DFT results

wolframite-type MoNiO4 (space group #13); r2SCAN+U; largest atomic moment 1.69 μB; magnetisation 0.00 T; lead of parallel spins over the best other order -10 meV per magnetic atom [measured: MoNiO4 (C2/m): ordered moment = 1.62 μB (for Ni, 1.5 K, neutron powder diffraction)]
FeCeO3 (space group #62); DFT (PBE); largest atomic moment 3.26 μB; magnetisation 0.00 T; lead of parallel spins over the best other order -148 meV per magnetic atom
CrLiO2 (space group #141); r2SCAN+U; largest atomic moment 2.41 μB; magnetisation 0.00 T; lead of parallel spins over the best other order -48 meV per magnetic atom [measured: CrLiO2 (R-3m): ordered moment = 2.68 μB (for Cr, give or take 0.13)]
MnTlCl3 (space group #127); r2SCAN+U; largest atomic moment 4.46 μB; magnetisation 0.00 T; lead of parallel spins over the best other order -37 meV per magnetic atom [measured: MnTlCl3 (phase not stated): ordered moment = 4.7 μB (for Mn, 4.2 K, neutron diffraction)]
ThFeI5Br (space group #1); r2SCAN+U; largest atomic moment 3.64 μB; magnetisation 0.00 T; lead of parallel spins over the best other order -1 meV per magnetic atom
YCo (space group Pm-3m); r2SCAN meta-GGA; largest atomic moment 1.44 μB; magnetisation 0.00 T; size of the spin polarisation at Fermi level 0.0 %; lead of parallel spins over the best other order -19 meV per magnetic atom [measured: YCo (amorphous): saturation moment per atom = 0.3 μB (film, 4.2 K)]
FeMnO3 (space group #62); r2SCAN+rVV10; largest atomic moment 3.43 μB; magnetisation 0.00 T; lead of parallel spins over the best other order -307 meV per magnetic atom
Cu2LuGdSe4 (space group #11); r2SCAN+rVV10; largest atomic moment 6.97 μB; magnetisation 0.00 T; lead of parallel spins over the best other order -2 meV per magnetic atom
Pt3CuO6 (space group #65); HSE06+D3; largest atomic moment 0.78 μB; magnetisation 0.11 T; lead of parallel spins over the best other order -1 meV per magnetic atom
LiNi3O4 (space group Cmmm); HSE06 hybrid DFT; largest atomic moment 1.68 μB; magnetisation 0.17 T; lead of parallel spins over the best other order -76 meV per magnetic atom
VCl4 (space group #13); r2SCAN+rVV10 (remark: the magnetic order is undecided); largest atomic moment 0.93 μB; magnetisation 0.10 T; lead of parallel spins over the best other order 1 meV per magnetic atom
FeLiSe2 (space group #122); r2SCAN+rVV10; largest atomic moment 3.48 μB; magnetisation 0.00 T; lead of parallel spins over the best other order -455.8 meV per magnetic atom
NH4VCl4 (space group #88); r2SCAN+U+rVV10 (remark: the magnetic order is undecided); largest atomic moment 1.67 μB; magnetisation 0.13 T; lead of parallel spins over the best other order 0.0 meV per magnetic atom
U3Li8N8 (space group #119); r2SCAN meta-GGA; largest atomic moment 0.90 μB; magnetisation 0.04 T
VRu2TlO8 (space group #5); r2SCAN meta-GGA; largest atomic moment 1.18 μB; magnetisation 0.00 T
Tl2Cu5O8 (space group Immm); r2SCAN meta-GGA; largest atomic moment 0.55 μB; magnetisation 0.00 T
Fe2BiRbO5 (space group #60); r2SCAN+rVV10; largest atomic moment 3.48 μB; magnetisation 0.00 T; lead of parallel spins over the best other order -405 meV per magnetic atom
RhTl2F6 (space group #139); r2SCAN meta-GGA; largest atomic moment 0.56 μB; magnetisation 0.00 T; lead of parallel spins over the best other order -2 meV per magnetic atom
CdMn2Te4 (space group Fd-3m); r2SCAN meta-GGA; largest atomic moment 4.15 μB; magnetisation 0.45 T; size of the spin polarisation at Fermi level 100 %; lead of parallel spins over the best other order 69 meV per magnetic atom
NiB2O4 (space group #15); PBE+U; largest atomic moment 1.73 μB; magnetisation 0.00 T; lead of parallel spins over the best other order -5 meV per magnetic atom
AgNiCl4 (space group P2/m); r2SCAN+rVV10 (remark: the magnetic order is undecided); largest atomic moment 1.61 μB; magnetisation 0.00 T; size of the spin polarisation at Fermi level 0.0 %; lead of parallel spins over the best other order -3 meV per magnetic atom
MnAsO4·H2O (space group #15); r2SCAN+rVV10; largest atomic moment 3.26 μB; magnetisation 0.00 T; lead of parallel spins over the best other order -11 meV per magnetic atom
HfPdF6 (space group #148); r2SCAN meta-GGA; largest atomic moment 1.47 μB; magnetisation 0.00 T; lead of parallel spins over the best other order -6 meV per magnetic atom
rhombohedral FeF3 (space group R-3c); HSE06 hybrid DFT; largest atomic moment 4.12 μB; magnetisation 0.00 T; lead of parallel spins over the best other order -142 meV per magnetic atom [measured: ordered moment = 4.45 μB (rhombohedral, for Fe, neutron diffraction), saturation magnetisation = 0.00402 T (300 K, weak ferromagnetic moment)]